First-principles data

Calculations on PdAu2 (I4/mmm) with linear response in PBEsol yield an electron-phonon coupling strength of 0.11.
Calculations on rhombohedral CuS2 (R-3m) with linear response in PBEsol yield an electron-phonon coupling strength of 0.45. As measured, CuS2 (Pa-3) has an electron–phonon coupling constant of 0.47 (by McMillan's formula, from Tc and the Debye temperature).